Be2HgTe3 [Imm2, orthorhombic]
functional: SG4
computed Eg^dir: 1.305 eV

HfZr2GeS8 [C222]
functional: HSE
computed Eg^dir: 1.302 eV

InCs2H5 [P4/mmm, tetragonal]
functional: DD-RSH-CAM
computed Eg^dir: 3.966 eV

Ba2GaO3Br [P4/nmm]
functional: HSE
computed Eg^dir: 3.564 eV
directionally averaged hole effective mass (harmonic mean): 1.768 m_e

TiSn2S4Se2 [C2/m]
functional: TM
computed Eg^dir: 0.630 eV

SnPbS2 [Amm2, orthorhombic], +2% isotropic strain within the (001) plane
functional: evGW@r2SCAN
remark: doubtful: the k-points may have missed a band edge, or a crossing of bands
computed Eg^dir: 1.729 eV

C22F14 [P21/c], -1% biaxial strain in the (010) plane
functional: HSE12
computed Eg^dir: 1.312 eV
directionally averaged hole effective mass (harmonic mean): 2.860 m_e
lab value: C22F14 (P21/c): optical gap 1.78 eV (film, spectroscopic ellipsometry)

Cd2HgS2Te [Cm], at 2 GPa
functional: HSE
computed Eg^dir: 0.992 eV